Simulation summary

Ta3Nb2Rh (P4/mmm) was studied in MACE-MPA-0 (machine-learned potential), where its average volume per atom equals 17.6 Å^3/atom.

Within EAM (force field), Fe4Pt6CoNi (P4/mmm) (external pressure of 8 GPa) is found to have an average volume per atom of 12.3 Å^3/atom.

Na2GeMoN4 (I-4) was studied in HSE06, where its average volume per atom equals 14.2 Å^3/atom.

Within PBEsol, IrNi7 (Fm-3m) (uniaxial [001] strain of -1.5%) is found to have an average volume per atom of 10.9 Å^3/atom.

BeTl2GeTe4 (I-42m) (ordered I-42m structure with 33% unlike-atom pairs) was studied in r2SCAN, where its average volume per atom equals 30.1 Å^3/atom.

Within MACE-MPA-0 (machine-learned potential), AgCdSbS4 (C2) (C2 order) (remark: doubtful: it relaxed to a cell whose proportions differ from the given one's by over 8%) is found to have an average volume per atom of 26.7 Å^3/atom.

PbZn7O8 (P3m1) (+4.5% biaxial strain in the (0001) plane) was studied in PET-OMAD-S (machine-learned potential), where its average volume per atom equals 13.2 Å^3/atom.

Within rev-vdW-DF2, Zr2WS2Se4 (P3m1) is found to have an average volume per atom of 22.4 Å^3/atom.

Cd2LaRh (Cmcm) (+2% uniaxial strain along [010]) was studied in PBEsol, where its average volume per atom equals 22.0 Å^3/atom.

Within PBEsol, In2Al5P5N2 (R3m) is found to have an average volume per atom of 18.7 Å^3/atom.

ordered TaGa0.75Al0.25 (Pmm2) (uniaxial [001] strain of +0.5%) was studied in HISS+SOC, where its average volume per atom equals 16.1 Å^3/atom.

C2F3N (Cmc21) (at 3 GPa) was studied in HSE06+D3, where its average volume per atom equals 12.1 Å^3/atom.

Within MACE-MPA-0 (machine-learned potential), NiAgCu6 (Pmm2) is found to have an average volume per atom of 12.7 Å^3/atom.

Within PBEsol+D3, Al2NP (R3m) (+1.6% biaxial strain in the (10-10) plane) is found to have an average volume per atom of 15.2 Å^3/atom.

MgSn2O3 (P4mm) was studied in r2SCAN+D3(BJ), where its average volume per atom equals 17.3 Å^3/atom.

L1₁-ordered PtCu ((10-10) biaxial strain, ε = -0.8%) was studied in r2SCAN, where its average volume per atom equals 13.5 Å^3/atom.

Within rVV10, C5H8NO3PS (P21/c) (at 1.5 GPa) is found to have an average volume per atom of 9.5 Å^3/atom. When C5H8NO3PS (P21/c) at ambient pressure is measured, the volume is 10.40 Å³/atom (200 K, diffraction).

TaCoSi (Pnma) was studied in PET-OMat-S (machine-learned potential), where its average volume per atom equals 13.3 Å^3/atom.

Within rVV10, C50H48N6O2 (P-1) is found to have an average volume per atom of 9.4 Å^3/atom. Experiment gives it a volume of 9.68 Å³/atom (100 K, diffraction).

Within PET-MAD-S 1.6 (machine-learned potential), K5AgO2Se (P4/mmm) is found to have an average volume per atom of 28.2 Å^3/atom.

SrZnBiF (P4/nmm) (+1.5% biaxial strain in the (001) plane) was studied in SevenNet-l3i5 (machine-learned potential), where its average volume per atom equals 24.7 Å^3/atom.

Within SevenNet-0 (machine-learned potential), PdCo3Ni3 (R3m) is found to have an average volume per atom of 11.8 Å^3/atom.

NbV3Mo2Si2 (Pmm2) (uniaxial [010] strain of +1.5%) was studied in HISS, where its average volume per atom equals 13.9 Å^3/atom.

Within PBEsol, WCrNi (Imma) (+2% biaxial strain in the (010) plane) is found to have an average volume per atom of 12.5 Å^3/atom.